First-principles data

PBEsol run on trigonal Hg3STe2 (P3m1), lattice parameters set to Cd3STe2 values finished: theoretical bandgap = 0.0 eV
PBE run on hexagonal Nb2VRh9 (P63/mmc) finished: net spin moment = 0.0 μB/atom
PBEsol run on monoclinic CoPt2NiSi4 (Pm), ε_biax = -3% in the (010) plane finished: theoretical bandgap = 0.0 eV
MACE-MPA-0+D3(BJ) (machine-learned potential) run on tetragonal Sr3HfTi2O9 (P4/mmm), ε_biax = -0.8% in the (110) plane finished: mean atomic volume = 13 Å3/atom
PET-OMat-S (machine-learned potential) run on rhombohedral Pb3Ge2S5 (R-3m) (remark: without LO-TO splitting) finished: top zone-centre optical mode = 253 cm-1
PBEsol run on α-B6O, -3% [0001] uniaxial strain (remark: doubtful) finished: hole effective mass (harmonic mean over directions) = 0.512 m_e
PBE run on LaNi2Sn2 (I4/mmm) finished: D(E) averaged from about 0.2 eV below to about 0.2 eV above EF = 0.788 states/eV per atom
SevenNet-0 (machine-learned potential) run on monoclinic HfNb2TiO8 (Pm) finished: E_f = -2.9 eV per atom
optB86b-vdW run on ordered W0.5Mo0.5Te2, nanosheet, in-plane strain: +2%, biaxial finished: valence band maximum below the vacuum level = 5.0 eV
PBE run on tetragonal KInHf2O6 (I-42m), at 4 GPa finished: theoretical lowest direct band-gap energy E_dir = 1.683 eV
PBEsol run on monoclinic Ba2BiTaO6 (P21/c) finished: E_f = -2.5 eV per atom
TPSS run on Sr4IBr7 (Cm) finished: conduction-band effective mass = 0.35 m_e
r2SCAN run on NaMn2F6 (P321) finished: highest spin moment of any atom = 4.540 μB
PBE run on ordered TiS1.5Se0.5, nanosheet finished: work function φ = 5.6 eV
PBEsol run on monoclinic Pb6C5Ge (Cm) (remark: doubtful: it includes the strain energy of another functional's geometry) finished: E_f = 1.3 eV per atom
PBE run on TiSTe, sheet, -1% biaxial strain in its plane finished: min. optical phonon freq. at Γ (imag. as negative) = 115.3 cm-1
r2SCAN run on alpha-Ti finished: mean atomic volume = 17 Å3/atom; vs expt.: volume 17.66 Å³/atom (diffraction)
PBEsol run on monoclinic Sn6SSe2Te3 (C2/m), ε_biax = -1% in the (001) plane finished: mean atomic volume = 28 Å3/atom
r2SCAN run on cubic Mo4AlS8 (F-43m) finished: D(E) averaged from about 0.4 eV below to about 0.4 eV above EF = 0.529 states/eV per atom
PET-MAD-S 1.6 (machine-learned potential) run on tetragonal Ti4CN (I-4m2) finished: mean atomic volume = 13 Å3/atom
r2SCAN run on cubic AgCu2Sn (F-43m) finished: theoretical bandgap = 0.0 eV
RPBE run on Ba3SiSe (P3m1) (remark: doubtful: it includes the strain energy of another functional's geometry) finished: E_f = -0.7 eV per atom
PBE run on SnSe, sheet, +1.5% biaxial strain in its plane finished: elastic strain energy = 3.053 meV per atom, avg. in-plane σ2D (tension > 0) = 0.631 N/m
r2SCAN run on MoAlB MAB phase (Cmcm), at 10 GPa finished: D(E) averaged from about 0.2 eV below to about 0.2 eV above EF = 0.206 states/eV per atom